Within PBE+D3(BJ), a 2D form of BiSbTe3 (space group R3m, No. 160) (2L) is found to have a calculated band gap of 0.45 eV.
In substituting for Si (site 5 of 5) in W3GeSi5 (space group Cm) (1 in 15) was studied in PBEsol, where its lattice parameter a equals 8.608 Å, its b-axis length equals 3.237 Å, its lattice constant c equals 9.729 Å, its average bond length at the dopant site (10 nearest neighbors) equals 2.716 Å and its volume change per atom equals 2.325 %.
Hg3Ca3AsP2 (space group P-6, No. 174) was studied in PBEsol, where its V/N equals 22.4 Å³/atom.
Within HSE06@PBE, the (11-20) CdMgSSe surface (space group P3m1, No. 156) (film thickness 8.3 Å) is found to have an ionization energy of 6.89 eV.
Li4Ge4Ta3NbO20 (space group Pm, No. 6) was studied in PBEsol (remark: doubtful: it includes the strain energy of another functional's geometry), where its energy relative to the composition-weighted average of LiGeNbO5 and LiGeTaO5 in their Pnma forms equals 0.424 meV per atom.
Within r²SCAN+rVV10, the (100) Ga3As2P surface (space group I-4m2, No. 119) (film thickness 6.0 Å) is found to have an ionization energy of 5.33 eV.
Within PBE, the (010) CoReP surface (space group Pnma, No. 62) (film thickness 7.6 Å) is found to have an E_surf of 2.22 J/m^2.
γ-molybdenum monocarbide was studied in PBE, where its near-Fermi-level density of states (DOS, window half-width ≈ 0.4 eV) equals 0.229 states/eV per atom.
Within PBE, the point defect C_{N} (site 3 of 4) in Ga4ScYN6 (space group Cm, No. 8) (C doping level: 16.7%) is found to have a lattice parameter a of 5.907 Å, a b-axis length of 10.41 Å, a lattice constant c of 5.194 Å, an average bond length at the dopant site (4 nearest neighbors) of 2.218 Å and a volume change per atom of 1.496 %.
The point defect v_{Ga} (q = 0) (site 4 of 7) in ordered In0.125Ga0.875Se (space group P3m1, No. 156) (48-atom supercell) was studied in PBE+D3(BJ), where its average outward movement of the atoms coordinating the defect site equals -0.618 Å and its max. displacement of host atoms equals 1.196 Å.
the (110) CoRuSi2 surface (space group P4/mmm, No. 123) (film thickness 8.2 Å) was studied in PBEsol (remark: doubtful: it includes the strain energy of another functional's geometry), where its E_surf equals 1.43 J/m^2.
Within MACE-MPA-0+D3(BJ) (machine-learned potential), GaScO3 (space group R32, No. 155) is found to have a V/N of 10.8 Å³/atom.
Within r²SCAN+rVV10, Bi2SbAs (space group Pm) is found to have a calculated band gap of 0.00 eV.
Within LDA, the (110) NbTi2N3 surface (space group I4/mmm, No. 139) (film thickness 6.4 Å) (remark: doubtful: it includes the strain energy of another functional's geometry) is found to have an E_surf of 1.81 J/m^2.
Within r2SCAN, the point defect Hg_{Ga} in AlGaIn2O6 (space group R3, No. 146) (substitution level 1/4) is found to have a total magnetic moment per cell of 1 Bohr magnetons and a highest spin magnetic moment among all atomic sites of 0.154 Bohr magnetons.
the (110) MnV surface (space group Pm-3m, No. 221) (film thickness 8.0 Å) was studied in PET-OMAD-S (machine-learned potential), where its E_surf equals 3.12 J/m^2.
ZnCu (space group R-3m, No. 166) was studied in PET-MAD-S 1.6 (machine-learned potential), where its V/N equals 12.4 Å³/atom. Experimentally, ZnCu (Pm-3m) has a volume of 12.77 Å³/atom (diffraction).
Within r2SCAN, the point defect Nb_{Ti} in ordered Hf1.5Ti0.5N (space group Cc, No. 9) (substitution level 1/6) (remark: doubtful: it includes the strain energy of another functional's geometry) is found to have a substitutional energy of 0.41 eV.
Cd substituting for Cu in 2H-CuInO2 (space group P63/mmc) (1 in 8) was studied in PBEsol, where its lattice parameter a equals 3.318 Å, its lattice constant c equals 11.69 Å, its average bond length at the dopant site (2 nearest neighbors) equals 2.123 Å and its volume change per atom equals 1.855 %.
Within PBE, a thin (110)-oriented layer of FeV (thickness ~10 Å, Co replacing the outermost V atoms) (remark: doubtful) is found to have a calculated band gap of 0.00 eV.
Within LAK, a 2D form of MoSTe (space group P-3m1, No. 164) (5L) is found to have a calculated minimum direct energy gap of 1.503 eV.
Within LDA, the (001) face of MgO (magnesium oxide) (film thickness 8.3 Å) is found to have an E_surf of 1.17 J/m^2. In experiments on it, the surface energy is 1.2 J/m² ((001) face, extrapolated to 0 K).
the (001) baddeleyite-type NbNO surface (space group P21/c, No. 14) (film thickness 7.6 Å) was studied in PBEsol, where its E_surf equals 1.61 J/m^2.
A 2D form of PbZnCl6 was studied in r2SCAN, where its direction-averaged hole mass m_h (harmonic mean) equals 3.797 mₑ.
A 2D form of Sn3SSe5 (space group R3, No. 146) (1 monolayer) was studied in PBE+D3(BJ) (remark: doubtful), where its E_vac − E_CBM equals 5.21 eV.
The point defect v_{Ti} (q = 0) in TiZrHfN3 (space group P3m1, No. 156) (24-atom supercell) was studied in PBEsol, where its near-Fermi-level density of states (DOS, window half-width ≈ 0.4 eV) equals 0.299 states/eV per atom.
A thin (10-10)-oriented layer of ZnTe (zinc telluride) (thickness ~11 Å, Se replacing the outermost Te atoms) was studied in HSE06, where its calculated minimum direct energy gap equals 2.516 eV.
Within HSE06, a thin (110)-oriented layer of AlAs (aluminum arsenide) (thickness ~14 Å, Sb replacing the outermost As atoms) is found to have a calculated band gap of 0.99 eV.
the (11-20) In2NP surface (space group P3m1, No. 156) (film thickness 7.8 Å) was studied in PBE, where its E_surf equals 0.37 J/m^2.
Within revPBE, the (110) surface of Ni2Al5 (space group C2/m) (10.6 Å film) (remark: doubtful: it includes the strain energy of another functional's geometry) is found to have an E_surf of 1.23 J/m^2.
Within PBE, a neutral P vacancy in MoP (space group P3m1) (36-atom cell) is found to have an average outward movement of the atoms coordinating the defect site of 0.013 Å and a max. displacement of host atoms of 0.054 Å.
B6AsN5 (space group P31m, No. 157) was studied in GFN1-xTB (tight binding), where its theoretical Vickers hardness (H_v, empirical model) equals 39.37 GPa, its polycrystalline longitudinal sound velocity equals 12.67 km/s, its v_t (polycrystal) equals 7.963 km/s and its θ_D^el equals 1360 K.